* ThCa2N2 in R-3m: r2SCAN+rVV10 lowest of the three principal plasma energies 1.69 eV, principal plasma energy ratio ħω_p,mid/ħω_p,max 1, flat-surface solar absorptance 61 %, daylight transmittance at a film thickness of 10 nm 82 %, −Re(ε)/Im(ε) at a wavelength of 1064 nm 0.87, R at 1064 nm 63 %
* CoBe2CuO4 in R3m: r2SCAN+U r2SCAN+U phonon thermal conductivity in the a direction at room temperature from Boltzmann transport theory 125.99 W/mK, lattice thermal conductivity along the b axis at room temperature (BTE, r2SCAN+U) 125.99 W/mK, lattice thermal conductivity along the c axis at room temperature (BTE, r2SCAN+U) 54.69 W/mK, lattice thermal conductivity along the most conductive direction at room temperature (BTE, r2SCAN+U) 125.99 W/mK, mean free path at which the normalized cumulative κph reaches 0.5 at room temperature in r²SCAN+U BTE calculations 109.2 nm, average lattice thermal conductivity of the isotopically pure crystal at room temperature (BTE, r2SCAN+U) 105.11 W/mK
* Hf2CN in R-3m, start: PBEsol: G₀W₀@PBEsol electron lifetime at 2 eV (G0W0 on PBEsol) 9.8 fs, electron inelastic mean free path at 2 eV (G0W0 on top of PBEsol) 9.7 nm, hole lifetime at 2 eV (G0W0 on PBEsol) 22.5 fs, PBEsol+G₀W₀ inelastic mean free path (IMFP) of 2 eV holes 12.9 nm, electron inelastic mean free path at 5 eV (G0W0 on top of PBEsol) 1.6 nm
* HfBe4N4 in P-3m1: r2SCANh ΔEf -1.16 eV/atom
* pyrite-type MgTe2(2 0 1): r2SCAN+rVV10 surface energy per unit area 0.56 J m-2
* VTaO4 in Cmmm: r2SCANh maximum atomic magnetic moment μ_max 1.54 μB, magnetization 0.00 T, energetic preference for ferromagnetism over the lowest-lying alternative ordering -5 meV per magnetic atom
* Na3CaFe2(PO4)3 in Cmcm: r2SCAN+U rigidity modulus 48 GPa, Young's modulus E 124 GPa
* NdSr3Ge4O12 in P4/mmm: r2SCAN+rVV10 transparency bandwidth above the lowest plasmon energy 4.02 eV, C* (CIE L*C*h) 20, CIE L* 18, colour coordinate b* -20, lowest of the three principal plasma energies 3.27 eV, principal plasma energy ratio ħω_p,mid/ħω_p,max 1
* Li2NiSnO4 in P2/m: r2SCAN+U rigidity modulus 66 GPa, Young's modulus E 167 GPa
* Mn2Si in P63/mmc: r2SCAN rigidity modulus 82 GPa, Young's modulus E 210 GPa
* Ta3CeS6 in R32, temperature: 300: r2SCAN (remark: without scattering by spins) r2SCAN Boltzmann-transport lattice thermal conductivity κl along the best-conducting direction at room temperature 20.51 W/mK, average LTC at room temperature excluding isotope scattering, from r2SCAN Boltzmann transport calculations 16.14 W/mK, κL along a at room temperature (BTE, r2SCAN) 20.51 W/mK, κL along b at room temperature (r2SCAN, phonon BTE) 20.51 W/mK, lattice thermal conductivity κL in the c direction at room temperature from the phonon BTE with the r2SCAN functional 6.59 W/mK
* Ti3Se4 in P63/m: r2SCAN mean atomic volume 21.8 Å^3/atom
* TiGe2(0001) in P6222: r2SCAN surface energy per unit area 1.59 J m-2
* AgIn2AlO5 in P-6m2: r2SCAN optical dielectric constant 4.36, frequency of the lowest-lying optic mode at the zone centre 70 cm⁻¹, top of the phonon spectrum at Γ with the LO–TO correction applied 781 cm⁻¹, average frequency of the IR-active modes 380 cm⁻¹
* ZrO2 in P-43m: a learned potential, harmonic, on a structure that the potential relaxed and DFT didn't MLIP-predicted lowest ω_opt(Γ) (< 0 if imaginary) -93 cm⁻¹, highest Γ-point phonon frequency without LO-TO splitting (machine-learning potential) 730 cm⁻¹, lowest phonon frequency at cell-doubling wavevectors from a machine-learning potential (negative if imaginary) 91 cm⁻¹, largest imaginary phonon frequency from a machine-learning potential (given as negative, 0 if none) -93 cm⁻¹, upper limit of the phonon spectrum predicted by an ML potential 849 cm⁻¹; vs measured: ZrO2 (monoclinic, P21/c): highest zone-centre phonon = 753 cm⁻¹ (powder, Raman spectroscopy)
* SnHgMg in F-43m: r2SCAN+rVV10 current spin polarisation (positive for majority spin) 0.00 %, Fermi velocity (RMS average) 9.94 10⁵ m/s, smallest principal plasma frequency 4.63 eV, ρ0λ 23.5 10⁻¹⁶ Ω m², ρλ figure of merit along the optimum axis 23.5 10⁻¹⁶ Ω m², resistivity–mean free path product along the least favorable axis 23.5 10⁻¹⁶ Ω m²
* Ga2CdMg2Sb2Se3 in Imm2: r2SCAN ΔEf -0.76 eV/atom
* Fe3Co2Ir3 in P4/mmm, (102) surface: r2SCAN surface energy per unit area 2.64 J m-2
* MgB2C2 in Cmce: r2SCAN ρ_calc 2.44 g/cm³, formation energy ΔEcp relative to the most competing phases -117 meV/atom, crystal binding energy relative to isolated atoms 6.09 eV/atom
* ZrTi2O in Cmmm: r2SCAN+rVV10 rigidity modulus 100 GPa, Young's modulus E 247 GPa
* ordered Ta0.75Nb0.25C in R-3m: r2SCAN current spin polarisation (positive for majority spin) 0.00 %, smallest principal plasma frequency 7.16 eV, ωp (maximum over directions) 7.67 eV, ρ0λ 8.0 10⁻¹⁶ Ω m², ρλ figure of merit along the optimum axis 7.7 10⁻¹⁶ Ω m², resistivity–mean free path product along the least favorable axis 8.7 10⁻¹⁶ Ω m²
* Na4Li8Sn3Bi in Pm-3m: r2SCAN ρ_calc 3.59 g/cm³, formation energy ΔEcp relative to the most competing phases 34 meV/atom, crystal binding energy relative to isolated atoms 2.21 eV/atom, density of states at the Fermi level 0.34 per eV per atom
* Na4F in R-3m: isotropic Eliashberg theory in r2SCAN superconducting critical temperature Tc (isotropic Migdal–Eliashberg, r2SCAN) 0.0 K
* Sm4Si2O7Se3 in I41/amd: r2SCANh (remark: without LO-TO splitting) highest phonon wavenumber at q = 0 (without LO–TO splitting) 1027 cm⁻¹